DFT results

Compound & Space group & experiment & Functional & Remark & Atomic volume [Å3/atom] \\
\hline
WMoGe2Si2 & P4mm & - & PET-OMat-S (machine-learned potential) & - & 14.5 \\
Ge2CO2 & I-4m2 & - & MACE-MPA-0+D3(BJ) (machine-learned potential) & - & 12.4 \\
TiSi & Cmmm & - & MACE-MPA-0 (machine-learned potential) & - & 14.4 \\
ZrTa2C3 & P-3m1 & - & PBEsol & - & 11.5 \\
CaSn3Se4 & Pm-3m & - & vdW-DF-C09 & - & 27.1 \\
HfTa4NbN6 & Cm & - & PBE & - & 11.0 \\
3R-MoS2 & R3m & volume 17.61 Å³/atom (diffraction) & GFN1-xTB (tight binding) & doubtful: it relaxed to a cell whose proportions differ from the given one's by over 8% & 17.8 \\
VS2 & P-3m1 & - & r2SCAN+D3(BJ) & - & 16.8 \\